BaPdSn3 (I4mm): theory against experiment

### Lattice constant c
| source | value | notes |
|---|---|---|
| expt. | 11.174 Å | X-ray powder diffraction |
| r2SCAN | 11.25 Å | calculated |

### Lattice constant a
| source | value | notes |
|---|---|---|
| expt. | 4.879 Å | X-ray powder diffraction |
| r2SCAN | 4.925 Å | calculated |